Simulation summary

Compound, Symmetry, System, Functional, Calculated VBM–CBM gap [eV], expt.
Co4AgSn5, "P4/mmm, #123", -, PBEsol+DMFT, 0.00, -
ordered Ni2CuIn0.5Ga0.5, "I4/mmm, #139", at the lattice parameters of Pt4Cu2InGa, rev-vdW-DF2, 0.00, -
ZnSiS, "P3m1, #156", at the lattice parameters of HgSiS, DFT-HSE06, 0.83, -
zinc-blende mercury(II) sulfide, -, -1.2% [111] uniaxial strain, sX-LDA, 0.19, "HgS (F-43m): optical gap 0.54 eV (film, absorption edge from transmission and reflection)"
Cd3HgS2Se2, R3m, "+1.6% biaxial strain in the (11-20) plane, other dimensions held", DFT-HSE06, 1.07, -
ordered Ta0.5Nb0.5VO3, "R3, #146", FM spin arrangement, DFT-HSE06, 0.00, -
ordered Cd0.4Hg0.6S0.4Te0.6, "Cm, #8", -, DFT-HSE06, 0.22, -
MnZrO3, "R3c, #161", -0.75% equibiaxial strain in (0001), DFT-HSE06, 4.52, -